Simulation summary

Q: What does r2SCAN give for Ru₅Pt₄ (I4/mmm, #139) (remark: doubtful: the k-mesh, or the interpolation on it, may be too coarse)?
A: The DOS within ~0.2 eV of EF is 1.137 states/eV per atom.

Task: estimate the HSE06 result for ZnTe (P4/nmm).
Answer: computed Eg (direct) 1.133 eV
In the lab, ZnTe (F-43m) shows a band gap of 2.26 eV.

Q: What does HSEsol give for NiInCo₄ (P6̄m2, #187) (remark: doubtful)?
A: The volume per atom is 13 A^3/atom.

Q: What does PBEsol give for ordered YSc₀.₅In₀.₅N₂ (Fmmm, #69)?
A: The volume per atom is 13 A^3/atom.

Task: estimate the r2SCAN result for MnLaOTe₂ (C2/m, #12).
Answer: volume per atom 23 A^3/atom

Q: What does WC give for AlRuCrHf (F4̄3m, #216) ((111) biaxial strain, ε = +1.6%) (remark: doubtful: the k-mesh, or the interpolation on it, may be too coarse)?
A: The magnetization M is 0.7 μB/atom.

Task: estimate the SevenNet-l3i5 (machine-learned potential) result for ScYCs₂Te₄ (P3̄m1, #164).
Answer: single-crystal elastic constant C44 13.18 GPa, Poisson's ratio (Hill) 0.309, vL (polycrystal) 2.988 km s⁻¹, transverse acoustic velocity vT in polycrystalline form 1.571 km s⁻¹ and θD^el 154.5 K

Q: What does r2SCAN give for Cu₅FeZr₆ (Immm, #71) (constrained to the Zr₆FeCd₅ lattice)?
A: The computed VBM–CBM gap is 0.0 eV.